First-principles data

C10F4N4S4 (P21/c, No. 14) | r2SCAN+D3(BJ) (remark: without LO-TO splitting) | highest-frequency Γ mode without LO–TO splitting 1607 cm-1
Ru8Ge (I4/mmm) | r2SCAN meta-GGA | V/N 13.8 Å^3/atom
Mg2Cd2ZnS5 (Imm2, No. 44) | DFT (PBEsol) | conduction-band effective mass 0.19 m0
CaAt2 (P-3m1) | PET-MAD-S 1.6+D3(BJ) (machine-learned potential) | VRH shear modulus G 7.56 GPa | Hill-averaged Young's modulus 19.20 GPa | second-order elastic constant C11 24.80 GPa | second-order elastic constant C12 7.48 GPa | second-order elastic constant C13 9.03 GPa | second-order elastic constant C33 23.87 GPa
URh2Ge2 (I4/mmm, No. 139) | HSE12s | calculated band gap 0.00 eV; vs lab value: URh2Ge2 (phase not stated): band gap 0 eV (a metal, no gap)
fcc silver | LAK | V/N 19.3 Å^3/atom; vs lab value: volume 17.06 Å³/atom (diffraction)
TaMo3Se3Te5 (P3m1) | PET-OMat-S (machine-learned potential) (remark: doubtful: it includes the strain energy of another functional's geometry) | ΔEf -0.40 eV atom⁻¹
TiCr2VC2 (P63/mmc), on the lattice of TiCr2AlC2 | PBEsol+DMFT | largest persistent d-electron local moment in the paramagnet 0.541 μB | maximum short-time (τ = 0) d-shell moment 2.036 μB | mass enhancement m*/m 1.398